NiRuSr [Imma]; HISS; volume: 17.8 Å³ per atom
Si₃C [P3m1], at 5 GPa; SCAN; volume: 14.1 Å³ per atom
Ga₂InBP₄ [R3m], -0.5% biaxial strain in the (0001) plane; LDA; volume: 18.7 Å³ per atom
In₄GaAs₃P₂ [R3m], at 2 GPa; GGA-PBEsol; volume: 25.2 Å³ per atom
InAlGa2P3As [Pm]; MACE-MPA-0+D3(BJ) (machine-learned potential); volume: 22.2 Å³ per atom
In₂Rh [I4/mcm]; BEEF-vdW; volume: 20.9 Å³ per atom
Pt₅Y [F4̄3m]; r2SCAN+SOC; volume: 17.4 Å³ per atom
ordered ZnS₀.₂₅Te₀.₇₅ [I4̄2m]; PET-MAD-S 1.6 (machine-learned potential); volume: 26.0 Å³ per atom
MgLa2Zn [Fm-3m]; HSE06; volume: 29.0 Å³ per atom
ZnLaMg₄ [P4/mmm]; WC; volume: 22.8 Å³ per atom
Ag₂RhSc [I4/mmm]; GGA-PBEsol; volume: 16.2 Å³ per atom
BaSiF₆ [Fm3̄m], +4.5% biaxial strain in the (001) plane; PET-MAD-S 1.6 (machine-learned potential); volume: 21.3 Å³ per atom [lab value: unstrained BaSiF6 (R-3m): volume 13.08 Å³/atom (diffraction)]
ZnCu₃Y₂ [Cm]; r2SCAN+SOC; volume: 18.1 Å³ per atom
ordered BaTe₀.₇₅Se₀.₂₅ [Pm3̄m]; optB86b-vdW; volume: 41.0 Å³ per atom
VCu₂S₄ [P4̄2m]; optB88-vdW; volume: 21.1 Å³ per atom
Ba₂N₂Te [C2/m]; WC; volume: 26.6 Å³ per atom
IrLaCa₂Ba [P4/mmm]; GGA-PBEsol; volume: 36.1 Å³ per atom
Al₃Hg₃Sb₃SO₂ [Cm]; HSE06; volume: 27.2 Å³ per atom
Ni₂ZrSi₂ [I4/mmm], -1.2% biaxial strain in the (001) plane; HSE06; volume: 13.3 Å³ per atom [lab value: unstrained Ni2ZrSi2 (I4/mmm): volume 13.61 Å³/atom (diffraction)]
InPt₆Sc [P4/mmm]; r2SCAN+SOC; volume: 15.9 Å³ per atom
double perovskite WCa₃O₆, +2.4% biaxial strain in the (100) plane; GGA-PBEsol; volume: 13.1 Å³ per atom [lab value: unstrained WCa3O6 (P21/c): volume 12.91 Å³/atom (diffraction)]
In₃AuCu₂Pd₃Hf₃ [Imm2]; GGA-PBEsol; volume: 17.0 Å³ per atom
Mo₃V₂Hf [Cmmm]; GGA-PBEsol; volume: 15.2 Å³ per atom
PtSSe [P3m1], at 2 GPa; rev-vdW-DF2; volume: 18.9 Å³ per atom